Calculated properties

Fe5Co3Pt2 (space group No. 123) was studied in r²SCAN, where its D(E) averaged from about 0.2 eV below to about 0.2 eV above EF equals 0.479 states/eV per atom, its spin polarisation in the vicinity of the Fermi level equals -46.74 % and its maximum site-projected spin moment equals 3.319 μ_B.
CoNiB2 (space group No. 123) was studied in r²SCAN, where its D(E) averaged from about 0.2 eV below to about 0.2 eV above EF equals 0.324 states/eV per atom, its Fermi-surface average of vF equals 5.887 10⁵ m/s, its spin polarisation in the vicinity of the Fermi level equals 23.34 % and its maximum site-projected spin moment equals 0.780 μ_B.
BiAs3Se2Te4 (space group No. 44) (keeping the BiSb3Se2Te4 lattice) was studied in GGA-PBEsol, where its D(E) averaged from about 0.2 eV below to about 0.2 eV above EF equals 0.537 states/eV per atom.
Within optB88-vdW, AlMo3 (space group R-3m) is found to have a D(E) averaged from about 0.2 eV below to about 0.2 eV above EF of 0.830 states/eV per atom and a Fermi-surface average of vF of 4.400 10⁵ m/s.
PbTiS3 (space group No. 221) was studied in revPBE, where its D(E) averaged from about 0.2 eV below to about 0.2 eV above EF equals 0.323 states/eV per atom.
AgCuMn2P2 (space group No. 25) was studied in GGA-PBEsol, where its D(E) averaged from about 0.2 eV below to about 0.2 eV above EF equals 0.308 states/eV per atom and its maximum site-projected spin moment equals 2.865 μ_B.
InGa4Bi5 (space group R3m) was studied in GGA-PBEsol, where its D(E) averaged from about 0.2 eV below to about 0.2 eV above EF equals 0.139 states/eV per atom.
BiSb (space group No. 123) (relaxed from P4/mmm) was studied in r²SCAN, where its D(E) averaged from about 0.2 eV below to about 0.2 eV above EF equals 0.552 states/eV per atom.
Fe2CoPd (space group No. 65) was studied in GGA-PBEsol (remark: doubtful), where its D(E) averaged from about 0.2 eV below to about 0.2 eV above EF equals 0.814 states/eV per atom and its spin polarisation in the vicinity of the Fermi level equals -65.03 %.
Experiment gives unstrained MnFeAs (tetragonal, P4/nmm) an ordered moment of 3.6 μB (for Mn, 290 K). Within GGA-PBE, MnFeAs (space group P-62m) (+3% biaxial strain in the (10-10) plane, other dimensions held) is found to have a D(E) averaged from about 0.2 eV below to about 0.2 eV above EF of 0.461 states/eV per atom, a spin polarisation in the vicinity of the Fermi level of 4.05 %, a maximum site-projected spin moment of 3.126 μ_B, an E_strain of 24.12 meV per atom and a mean biaxial stress (tension positive) of 9.033 GPa.
SnSi4C3Ge2 (space group R3m) (at 3 GPa) was studied in GFN1-xTB (tight binding), where its D(E) averaged from about 0.2 eV below to about 0.2 eV above EF equals 0.130 states/eV per atom.
Ba2FeTaO6 (space group No. 123) was studied in r²SCAN (remark: not the ground state), where its D(E) averaged from about 0.2 eV below to about 0.2 eV above EF equals 0.132 states/eV per atom, its spin polarisation in the vicinity of the Fermi level equals -65.92 % and its maximum site-projected spin moment equals 3.988 μ_B.
TaSiC2 (space group No. 186) was studied in GGA-PBE, where its D(E) averaged from about 0.2 eV below to about 0.2 eV above EF equals 0.336 states/eV per atom.
Within GGA-PBE, MnNiPI (space group No. 156) is found to have a D(E) averaged from about 0.2 eV below to about 0.2 eV above EF of 0.517 states/eV per atom, a Fermi-surface average of vF of 3.007 10⁵ m/s, a spin polarisation in the vicinity of the Fermi level of 60.01 % and a maximum site-projected spin moment of 3.335 μ_B.
MnCo (space group No. 187) (+3% uniaxial deformation along [0001]) was studied in r²SCAN, where its D(E) averaged from about 0.2 eV below to about 0.2 eV above EF equals 1.366 states/eV per atom, its Fermi-surface average of vF equals 3.169 10⁵ m/s, its E_strain equals 13.64 meV per atom and its tension-positive uniaxial stress equals 14.34 GPa.
TaSi4C3Ge2 (space group No. 156) was studied in rVV10, where its D(E) averaged from about 0.2 eV below to about 0.2 eV above EF equals 0.296 states/eV per atom.
Within vdW-DF-C09, RuNbO4 (space group Cmmm) is found to have a D(E) averaged from about 0.2 eV below to about 0.2 eV above EF of 0.638 states/eV per atom, a spin polarisation in the vicinity of the Fermi level of -39.00 % and a maximum site-projected spin moment of 0.640 μ_B.
Within PW91, NbWO4 (space group Cmmm) (+1.6% biaxial strain in the (001) plane) (remark: doubtful: the average over energy may be far from the value at the Fermi level itself, and can even change the other way) is found to have a D(E) averaged from about 0.2 eV below to about 0.2 eV above EF of 0.509 states/eV per atom.
CsTiICl2 (space group No. 123) was studied in r²SCAN, where its D(E) averaged from about 0.2 eV below to about 0.2 eV above EF equals 0.277 states/eV per atom, its spin polarisation in the vicinity of the Fermi level equals 100 % and its maximum site-projected spin moment equals 1.548 μ_B.
Within LDA, AgAl3 (space group No. 123) is found to have a D(E) averaged from about 0.2 eV below to about 0.2 eV above EF of 0.366 states/eV per atom.
Sr2Ta2Ir4Ga (space group No. 12) was studied in optB88-vdW, where its D(E) averaged from about 0.2 eV below to about 0.2 eV above EF equals 0.481 states/eV per atom.
Within GGA-PBE, ordered In0.75Al0.25P0.75As0.25 (space group No. 38) is found to have a D(E) averaged from about 0.2 eV below to about 0.2 eV above EF of 0.516 states/eV per atom.
As measured, SrRuO3 (Pnma) has an ordered moment of 1.4 μB (for Ru, neutron powder diffraction). tetragonal perovskite SrRuO3 (space group No. 140) was studied in vdW-DF-C09, where its D(E) averaged from about 0.2 eV below to about 0.2 eV above EF equals 0.592 states/eV per atom, its spin polarisation in the vicinity of the Fermi level equals -16.05 % and its maximum site-projected spin moment equals 0.998 μ_B.
FeNiB (space group No. 46) (ε_biax = +2.4% in the (001) plane) was studied in WC, where its D(E) averaged from about 0.2 eV below to about 0.2 eV above EF equals 0.761 states/eV per atom, its spin polarisation in the vicinity of the Fermi level equals -33.16 % and its maximum site-projected spin moment equals 1.850 μ_B.
Within WC, Ru2PtNi (space group No. 156) is found to have a D(E) averaged from about 0.2 eV below to about 0.2 eV above EF of 1.272 states/eV per atom.
Within GGA-PBE, a sheet of TiMoS2Se2 is found to have a D(E) averaged from about 0.2 eV below to about 0.2 eV above EF of 0.554 states/eV per atom.
A sheet of TaS2 (biaxially strained in plane by +1%) was studied in MS2, where its D(E) averaged from about 0.2 eV below to about 0.2 eV above EF equals 0.513 states/eV per atom, its E_strain equals 2.315 meV per atom and its mean in-plane stress (σxx + σyy)/2 (negative in compression) equals 1.200 N/m.
InHgO (space group No. 123) was studied in AM05, where its D(E) averaged from about 0.2 eV below to about 0.2 eV above EF equals 0.397 states/eV per atom and its Fermi-surface average of vF equals 7.106 10⁵ m/s.
Within r²SCAN, Pb2CoMgO4 (space group P4/mmm) is found to have a D(E) averaged from about 0.2 eV below to about 0.2 eV above EF of 0.275 states/eV per atom, a spin polarisation in the vicinity of the Fermi level of 18.14 % and a maximum site-projected spin moment of 0.440 μ_B.
Tl3Mg (space group P63/mmc) (+3% uniaxial strain along [11-20], other dimensions held) was studied in WC (remark: doubtful), where its D(E) averaged from about 0.2 eV below to about 0.2 eV above EF equals 0.443 states/eV per atom.
ZrSi (space group No. 194) (ε_biax = -0.8% in the (0001) plane) was studied in GGA-PBEsol (remark: doubtful: the k-mesh, or the interpolation on it, may be too coarse), where its D(E) averaged from about 0.2 eV below to about 0.2 eV above EF equals 0.391 states/eV per atom and its Fermi-surface average of vF equals 3.891 10⁵ m/s.
Within GGA-PBEsol, Fe2CoMn (space group No. 160) (ε_biax = -1% in the (0001) plane) (remark: doubtful) is found to have a D(E) averaged from about 0.2 eV below to about 0.2 eV above EF of 1.423 states/eV per atom, a Fermi-surface average of vF of 2.497 10⁵ m/s, a spin polarisation in the vicinity of the Fermi level of -3.84 % and a maximum site-projected spin moment of 2.149 μ_B.